DFT results

At the GGA-PBE level, Ag3Na3K2Se4 (Cm) shows a length of lattice vector a of 17.63 Å, a b-axis lattice constant of 4.639 Å, a cell length c of 9.802 Å, a crystal density of 3.756 g cm⁻³, a mean nearest-neighbour (NN) spacing of 2.774 Å and a conventional-cell β of 119.8 deg. At the r2SCAN+D3(BJ) level, cubic trisilicon tetranitride (+1.5% biaxial strain in the (001) plane) shows an electron effective mass of 0.38 m₀. In experiments on Si3N4 (amorphous), the electron mass is 0.5 m_e (film, approximate value). At the r2SCAN meta-GGA level, ordered In0.25Al0.75N (Cm) (+1.5% uniaxial strain along [010]) (remark: doubtful) shows a hole effective mass mh* harmonically averaged over directions of 1.468 m₀. At the GGA-PBEsol level, ordered In0.5Al0.25Ga0.25Sb0.75As0.25 (Amm2) (remark: without LO-TO splitting) shows a highest optical phonon frequency at Γ of 298 cm^-1. According to GW (G0W0@PBE), C (Fd-3m) (+3% biaxial strain in the (110) plane) has a calculated direct band gap of 6.479 eV. Experiment gives unstrained C (diamond, Fd-3m) a smallest direct gap of 7.3 eV (298 K). According to GGA-PBE, BAl5N6 (R32) has an E_form of -1.1 eV atom⁻¹. According to GGA-PBE, a sheet of HfZrSe2Te2 (-2% uniaxial strain along a shortest lattice vector) has a calculated E_gap of 0.0 eV. According to GGA-PBE, ordered In2S2.5Se0.5 (C2) (at 4 GPa) has a length of lattice vector a of 11.48 Å, a b-axis lattice constant of 6.600 Å, a cell length c of 7.058 Å, a crystal density of 5.219 g cm⁻³, a mean nearest-neighbour (NN) spacing of 2.549 Å and a minimum distance from S to its nearest neighbors of 2.528 Å. At the rev-vdW-DF2 level, ordered In0.5Ga0.5Te (P3m1) shows an E_form of -0.3 eV atom⁻¹. According to HSEsol, a sheet of Cu2WS2Se2 (-0.8% biaxial strain in its plane) (remark: doubtful) has an electron affinity (EA) of 4.1 eV. At the GGA-PBEsol level, MoTi (Cmmm) (+1.2% shear strain between [100] and [010]) shows a DOS near EF (about ±0.2 eV) of 1.138 states/eV per atom, a Fermi-surface average of vF of 4.647 10⁵ m/s, an elastic strain energy of 0.331 meV per atom and a τ of 0.573 GPa. At the GGA-PBEsol level, CaFe2PAs (I4mm) (-2% uniaxial strain along [100]) shows a calculated E_gap of 0.0 eV. At the SCAN level, cubic double perovskite barium magnesium tungstate (-4.5% uniaxial strain along [001]) shows a mean atomic volume of 13 Å³/atom. Experimentally, unstrained Ba2MgWO6 (Fm-3m) has a volume of 13.32 Å³/atom (diffraction). At the GGA-PBEsol level, SnMgSTe (P4/mmm) (remark: without LO-TO splitting) shows a highest optical phonon frequency at Γ of 212 cm^-1. According to vdW-DF, ZrRuC (P-62m) has a DOS near EF (about ±0.2 eV) of 0.491 states/eV per atom. At the optB88-vdW level, ordered Cd0.5Hg0.5BrI (P-4m2) shows a calculated E_gap of 1.1 eV. According to r2SCAN meta-GGA, lanthanum yttriate (P-3m1) (+1% biaxial strain in the (10-10) plane, other dimensions held) has an elastic strain energy of 2.569 meV per atom and an average in-plane normal stress (+ tensile, − compressive) of 2.673 GPa. At the DFT-LDA level, CuPt-ordered GaP0.5As0.5 shows an isotropic shear modulus μ (Hill approximation) of 50.89 GPa, a VRH Young's modulus of 126.3 GPa, a C11 of 157.6 GPa, a C12 of 47.60 GPa and a C13 of 38.15 GPa. At the HSE06@PBE level, AgCdPO4 (Cmcm) shows a calculated direct band gap of 3.594 eV. According to HSE06 hybrid DFT, hexagonal diamond elemental silicon has a calculated direct band gap of 1.722 eV. In the lab, Si (Fd-3m) shows a smallest direct gap of 3.5 eV (approximate value). According to MACE-MPA-0 (machine-learned potential), SrNbSbS6 (P312) (-3% uniaxial strain along [0001]) has an elastic strain energy of 2.233 meV per atom and a uniaxial stress (tension positive) of -0.918 GPa. At the GGA-PBEsol level, In2GaS3 (Immm) (+0.75% biaxial strain in the (001) plane) shows a DOS near EF (about ±0.2 eV) of 0.314 states/eV per atom. According to DFT-LDA, ZnScInO4 (R3m) (at 12 GPa) has a volume strain εV of -6.063 %. According to GGA-PBE, ZnLiF3 (Pnma) has an electron effective mass of 0.54 m₀.